- YAuO (space group P4/nmm), zirconium atom occupying an yttrium lattice site, 1/8 substitution: r2SCAN meta-GGA substitution energy 0.71 eV
- Ta2WSe2Te4 (space group P3m1): r²SCAN+rVV10 average DOS within approximately ±0.4 eV of the Fermi level 0.535 states/eV per atom
- Hf5CrN6 (space group P2/m): DFT (PBEsol) unit cell dimension a 5.432 Å, unit-cell edge length b 3.152 Å, cell parameter along the c axis 7.684 Å
- Cs2Rb2K4Pd3PtTe8 (space group P1): rev-vdW-DF2 hole effective mass (harmonic mean over directions) 0.700 mₑ
- Y2Rh3Au (space group R-3m): r²SCAN+SOC average DOS within approximately ±0.4 eV of the Fermi level 0.736 states/eV per atom
- scandium monotelluride (space group P6_3/mmc), bismuth atom occupying a scandium lattice site, 1/16 substitution: HSE06 hybrid DFT substitution energy 3.68 eV
- NaMo6Se8 (space group R-3), P substituting for Se (next to 4 Mo), 1 in 16: DFT (PBEsol) substitution energy 0.63 eV
- TiSTe (space group P2/m), sheet, 4 layers: rVV10 work function 5.22 eV
- Au2In, (101)-oriented film, film thickness ~9 Å: r2SCAN meta-GGA work function 4.58 eV
- InO (space group I4/mmm): DFT (PBEsol) volume per atom 18.2 Å3/atom
- trirutile zinc tantalate (100), d_slab = 4.7 Å: vdW-DF3-opt2 CBM depth below vacuum 4.32 eV
- ScAgGe (11-20) (space group P-6m2), d_slab = 8.6 Å: vdW-DF-cx average DOS within approximately ±0.2 eV of the Fermi level 0.574 states/eV per atom
- MnPt5P (space group P4/mmm): DFT (PBEsol) unit cell dimension a 3.892 Å, cell parameter along the c axis 6.847 Å, mass per unit volume 16.99 g/cm3, mean nearest-neighbour (NN) spacing 2.517 Å, average bond length from P to its 8 closest atoms 2.423 Å; vs experimental value: a = 3.897, c = 6.932 Å (single crystal, 300 K, single-crystal XRD)
- Ag2HPO4 (space group P3112), Cd substituting for Ag (5-fold site), 1 in 6: r2SCAN meta-GGA calculated maximum gap around the Fermi energy 1.166 eV, calculated highest occupied to lowest unoccupied eigenvalue gap 0.000 eV
- CaY2ZrAs4 (space group P2/m), neutral calcium antisite on the zirconium site, simulation box of 32 atoms: DFT-LDA average DOS within approximately ±0.4 eV of the Fermi level 0.286 states/eV per atom
- BiAsS3 (001) (space group Pnma), d_slab = 13.0 Å: HSE06 hybrid DFT mean nearest-neighbour (NN) spacing 2.415 Å, film thickness (nucleus to nucleus) 11.92 Å, shortest nearest-neighbor distance 2.285 Å